crystal; space group; case; method; cell volume per atom [Å3/atom]; measured
ZrSe3; P21/m; -; HSE06+D3; 22.4; volume 23.89 Å³/atom (diffraction)
Au3O2(CO3); C2/m; -; r2SCAN+rVV10; 14.3; -
PtTeCl; P21/c; no spin; r2SCAN+D4; 25.8; -
NaSrFe2O6; P4/mmm; -; r2SCAN+U; 10.9; -
LaCoO3; R-3c; -; PBEsol; 10.8; LaCoO3 (Pm-3m): volume 11.15 Å³/atom (diffraction)
NpMgGe; P4/nmm; -; PBE; 22.2; -
CsPaCl6; P-31c; -; r2SCAN+rVV10; 34.4; -
RbAgHfTe3; P21/m; -; PBE; 33.5; volume 31.51 Å³/atom (diffraction)
N2S3Cl2; P21; -; r2SCAN+rVV10; 21.5; -
NaPdCrF6; R3; -; r2SCAN+rVV10; 13.2; -
YBe2F7; C2/m; -; r2SCAN; 20.1; -
NaLiBe2F6; C2/c; -; PBE; 10.5; -